Simulation summary

formula  symmetry  case  method  remark  ω<sub>max</sub>(Γ) [1/cm]  measured
In<sub>5</sub>As<sub>4</sub>Sb  R3m  -  DFT (PBEsol)  without LO-TO splitting  217  -
Pb<sub>5</sub>Se<sub>4</sub>Te  R-3m  (0001) biaxial strain, ε = +2%  GFN1-xTB (tight binding)  without LO-TO splitting  186  -
Rb<sub>2</sub>Ca<sub>2</sub>SbBi  P4mm  -  HISS+SOC  without LO-TO splitting  195  -
BaPtGa  P-6m2  -  BLYP  without LO-TO splitting  150  -
L10 FePt  P4/mmm  -  HISS  without LO-TO splitting  229  -
Zr<sub>8</sub>In  I4/mmm  using the Ti<sub>8</sub>In cell parameters  r2SCAN meta-GGA  without LO-TO splitting  253  -
WAu4  R-3m  -  optB88-vdW  without LO-TO splitting  163  -
TlSnI3  R-3  -  DFT-LDA  without LO-TO splitting  121  -
NaF<sub>3</sub>  R-3m  -  PET-MAD-S 1.6 (machine-learned potential)  without LO-TO splitting  475  -
TaVIr<sub>2</sub>O<sub>8</sub>  Immm  -  DFT (PBEsol)  without LO-TO splitting  802  -
Ti<sub>5</sub>Mo  Cmmm  -  DFT (PBEsol)  without LO-TO splitting  249  -
CaCo<sub>2</sub>Si<sub>2</sub>  I4/mmm  +1% uniaxial strain parallel to [110]  r2SCAN meta-GGA  without LO-TO splitting  398  -
InCu<sub>4</sub>Sn  F-43m  -  DFT (PBEsol)  without LO-TO splitting  285  -
TiPd  Pmma  using the TiAg cell parameters  HSE06 hybrid DFT  without LO-TO splitting  183  -
Cd<sub>6</sub>Te<sub>5</sub>Se  Cm  under biaxial strain of +2.25% in the (010) plane, other dimensions fixed  r2SCAN meta-GGA  without LO-TO splitting  159  -
manganese gallium sulfide  P-3m1  -  r2SCAN+rVV10  not the ground state; without LO-TO splitting  458  -
La<sub>3</sub>NOS<sub>2</sub>  C2/m  strained +1.5% in shear between [100] and [010]  r2SCAN meta-GGA  without LO-TO splitting  533  -
LaNiO<sub>4</sub>  P-1  +2% uniaxial strain parallel to [001]  r2SCAN meta-GGA  doubtful: this method may have relaxed the cell to another structure than the given one; without LO-TO splitting  851  -
BeTe  P42/mnm  -2% uniaxial strain along [110]  r2SCAN+D4  without LO-TO splitting  512  BeTe (F-43m): highest zone-centre phonon 461 cm⁻¹ (film, Raman scattering)
MgLaScCd  F-43m  +2% uniaxial strain parallel to [100]  DFT (PBEsol)  without LO-TO splitting  217  -
SrZnAsI  R-3m  -  HSE06+D3  without LO-TO splitting  212  -
delafossite CuFeO2  R-3m  -  HISS  without LO-TO splitting  732  highest zone-centre phonon 692.3 cm⁻¹ (rhombohedral delafossite, single crystal, Raman spectroscopy)
PtCoO<sub>2</sub>  R-3m  under biaxial strain of +2.4% in the (0001) plane, other dimensions fixed  DFT (PBEsol)  without LO-TO splitting  678  unstrained PtCoO2 (delafossite, R-3m): highest zone-centre phonon 728 cm⁻¹ (A1g, highest of Raman-active modes only, Raman scattering)
HgAl<sub>4</sub>Sb<sub>4</sub>S  R3m  -  r2SCAN meta-GGA  without LO-TO splitting  446  -
antiperovskite La3InO  Pm-3m  at 0.5 GPa  MACE-MPA-0 (machine-learned potential)  without LO-TO splitting  247  -
Au<sub>2</sub>CdI<sub>4</sub>  I-42m  using the Ag<sub>2</sub>CdI<sub>4</sub> cell parameters  HSE06 hybrid DFT  without LO-TO splitting  134  -
Y<sub>2</sub>AlC  R-3m  -  DFT (PBEsol)  without LO-TO splitting  436  -
YNi<sub>4</sub>Ge  Cmmm  -  MACE-MPA-0 (machine-learned potential)  without LO-TO splitting  294  -
Nb<sub>2</sub>WAl<sub>3</sub>  R-3m  -  HSE06 hybrid DFT  without LO-TO splitting  562  -
ZrSi<sub>2</sub>CGe<sub>2</sub>  Imm2  -  r2SCAN meta-GGA  without LO-TO splitting  797  -
CaAg  Cmcm  -  MACE-MPA-0 (machine-learned potential)  without LO-TO splitting  150  -
InSbO3  R3m  at 1.5 GPa  SG4  without LO-TO splitting  682  -